DFT results

- (1 1 0) diamond-cubic germanium surface, 8.0 Å thick hydrogen-passivated film: PBE+D3(BJ) (remark: doubtful) calculated band gap 0.89 eV
- (1 1 0) zinc-blende Si₀.₅Ge₀.₅ surface, 15.7 Å thick hydrogen-passivated film: PBEsol ionization potential 4.41 eV
- Mo2SeS3 in Cm: LDA volume 17.6 Å³ per atom
- Ta3Sb in Pm-3n, Si substituting for Sb, 1 in 8: PET-OMAD-S (machine-learned potential) substitution energy -0.66 eV
- Be₂CaAs₂ in No. 164, neutral v(As) defect, simulation box of 45 atoms: HSE06 (remark: doubtful) net spin moment of the cell 1 μB
- ordered Al₀.₈In₀.₂P₀.₆Sb₀.₄ in No. 8: r²SCAN density 3.740 g/cm³, mean distance to the nearest neighbour 2.445 Å, lattice constant a 13.69 Å, lattice constant b 4.124 Å, lattice constant c 10.11 Å, β of the conventional cell 119.6 °
- (1 0 0) ordered InP₀.₄As₀.₄Sb₀.₂ surface in No. 44, slab thickness = 4.4 Å: MACE-MPA-0+D3(BJ) (machine-learned potential) surface energy 0.59 J/m²
- Al3GaO6 in R3, Pb substituting for Al (site 2 of 3), 1 in 12: r²SCAN (remark: doubtful: it includes the strain energy of another functional's geometry) substitution energy 8.59 eV
- Y2C electride in R-3m, (11-20) surface, 7.2 Å film: r²SCAN (remark: doubtful: it includes the strain energy of another functional's geometry) surface energy 1.36 J/m²
- ordered W₀.₅Mo₀.₅S₁.₅Se₀.₅ in No. 156, neutral Liᵢ defect, 24-atom supercell, elemental reference states: LAK (remark: doubtful: it includes the strain energy of another functional's geometry) defect formation energy -0.22 eV
- SnZrS₄ in No. 156, Sb(S) defect (site 3 of 4), dopant: Sb, 25%: LDA (VWN) calculated gap between filled and empty levels 0.000 eV
- (0 1 0) SnNiLa₂O₆ surface in No. 14, slab thickness = 5.8 Å: PBE electron affinity 3.84 eV
- TaW3Mo in Fmm2, (010) surface, 9.0 Å film: r²SCAN surface energy 3.25 J/m²
- (0 1 0) lithium hafnate surface in No. 15, slab thickness = 8.9 Å: rSCAN ionization potential 5.85 eV
- Al4P3As in Amm2, Hg substituting for Al (next to 1 As and 3 P), 1 in 16: PBE substitution energy 2.40 eV
- WNbSe₃Te in No. 156, Ti(Nb) defect, 1/4 substitution: rev-vdW-DF2 (remark: doubtful: the average over energy may be far from the value at the Fermi level itself, and can even change the other way) density of states within about 0.4 eV of the Fermi level 0.465 states/eV per atom
- ScAlN2 in Cm: HSE06 calculated widest gap near the Fermi level 4.523 eV, calculated gap between filled and empty levels 4.523 eV
- (0 0 1) Pb₃SSe₂ surface in No. 71, slab thickness = 13.0 Å: PET-OMAD-S (machine-learned potential) surface energy 0.36 J/m²
- ordered GaP₀.₇₅As₀.₂₅ in No. 156: HSE06 calculated widest gap near the Fermi level 1.711 eV, calculated gap between filled and empty levels 1.711 eV [measured: GaP0.75As0.25 (alloy, F-43m): band gap 2.12 eV (300 K, indirect, single-crystal epitaxial film, optical measurement)]
- In2Ga2AlP5 in Cm, Ru substituting for Ga (site 1 of 2), 1 in 6: r²SCAN lattice constant a 6.902 Å, lattice constant b 3.977 Å, lattice constant c 16.41 Å, mean distance from the doped site to its 4 nearest neighbours 2.291 Å, change in volume per atom -0.563 %
- (10-10) lutetium monosulfide surface in No. 194, slab thickness = 15.7 Å: BLYP density of states at the Fermi level 0.707 states/eV per atom
- AlBNAs in R3m, (11-20) surface, 9.8 Å film: PBEsol surface energy 1.19 J/m²
- (1 1 0) thortveitite-type scandium disilicate surface, slab thickness = 15.2 Å: PBE ionization potential 7.20 eV
- Al₂LaGe₂ in No. 164: PBE lattice constant a 4.337 Å, lattice constant c 7.012 Å [measured: a = 4.297, c = 7.013 Å (powder, X-ray diffraction)]